Simulation summary

Li₂Ca₂Cu₃As₃ in P6₃/mmc by r2SCAN+rVV10 → magnetic moment per atom 0.00 μB/atom
Ba₂Ce₂Mg₂N₅ in P3̄m1 by PBEsol → ρ 6.19 g/cm3, Fermi-level density of states 0.62 per eV per atom
Cs₂MoCl₄ in P4/mmm by HSE06 → ΔEf -1.56 eV per atom
barium fluoride (BaF₂) in P6̄2m by PBE → ΔEf -3.84 eV per atom; vs lab value: BaF2 (Fm-3m): formation enthalpy -1200 kJ/mol (298 K)
InAlSe₃ in R3m by r²SCAN → ρ 4.80 g/cm3, E_compound − E_competing phases 39 meV per atom, E_coh per atom 3.54 eV per atom
Co₂WSi in Cm by r²SCAN → ΔEf -0.19 eV per atom
hexagonal YPdAl in P-62m by PBEsol → volume 19.4 Å³/atom
TaBe₂ in P6/mmm by r²SCAN → ρ 9.70 g/cm3, E_compound − E_competing phases 21 meV per atom, E_coh per atom 5.41 eV per atom, Fermi-level density of states 0.30 per eV per atom; vs lab value: TaBe2 (Fd-3m): density 8.95 g/cm³ (given as specific gravity)
Fe₆ZnInH₂ in P6̄m2 by r²SCAN → volume 10.8 Å³/atom
Zr3N4 in P63/m by PBE → volume 15.1 Å³/atom; vs lab value: Zr3N4 (I-43d): volume 10.94 Å³/atom (diffraction)
LiBC₂ in C2/m by r²SCAN → incompressibility 148 GPa
lithium metaarsenite (LiAsO₂) in P2/c by r²SCAN → ΔEf -1.71 eV per atom
CoNi in Pnma by PBE → magnetic moment per atom 1.19 μB/atom; vs lab value: Co0.5Ni0.5 (alloy, fcc, Fm-3m): saturation moment per atom 1.173 μB (298 K)
LiBeAs in R3m by r²SCAN → ΔEf -0.54 eV per atom
CeCo₄Ga in P6̄m2 by r²SCAN → ρ 8.52 g/cm3, E_compound − E_competing phases 139 meV per atom, E_coh per atom 4.41 eV per atom, Fermi-level density of states 0.63 per eV per atom
BiHgO₂I in Pnma by HSE06 → calculated energy gap 2.36 eV
LiZrRhPb in P4mm by r²SCAN → volume 18.6 Å³/atom
Ba₂IrTaSe₆ in R3̄ by r2SCAN+rVV10 → calculated energy gap 0.18 eV
Tl₂CrBr₄ in P4/mmm by r²SCAN → magnetic moment per atom 0.00 μB/atom
Pb2OI2 in P21/m by HSE06 → calculated energy gap 1.68 eV
indium telluride chloride (InTeCl) in Pnnm by HSE06 → calculated energy gap 2.57 eV
NaLiPdH₄ in Pmmm by HSE06 → ΔEf -0.33 eV per atom
CrTiSe₂ in P3̄m1 by r²SCAN → ρ 5.83 g/cm3, E_coh per atom 4.26 eV per atom
Sr₃V₄O₁₂ in P4/mmm by r²SCAN → ΔEf -2.87 eV per atom
Ta₄Co₃ in I4̄3d by PBE → volume 15.4 Å³/atom
Zr₂Ti₆Ta in P3m1 by r²SCAN → largest local moment 0.77 μB, magnetic polarization J 0.05 T, absolute DOS spin polarization at EF 8 %
Sc2NiGe in Amm2 by PBE → magnetic moment per atom 0.00 μB/atom
Ba2Cu3O6 in Pmmm by r²SCAN → magnetic moment per atom 0.09 μB/atom
K₂RuSbO₆ in R3 by r²SCAN → ρ 4.39 g/cm3, E_compound − E_competing phases 34 meV per atom, E_coh per atom 4.32 eV per atom
BaMg₄GeAs₂ in P4/mmm by r2SCAN+rVV10 → magnetic moment per atom 0.00 μB/atom
ZnAlO(PO₄) in C2/m by r²SCAN → ρ 3.70 g/cm3, E_coh per atom 5.37 eV per atom
KSc₂InS₄ in R3̄m by r2SCAN+rVV10 → ΔEf -1.79 eV per atom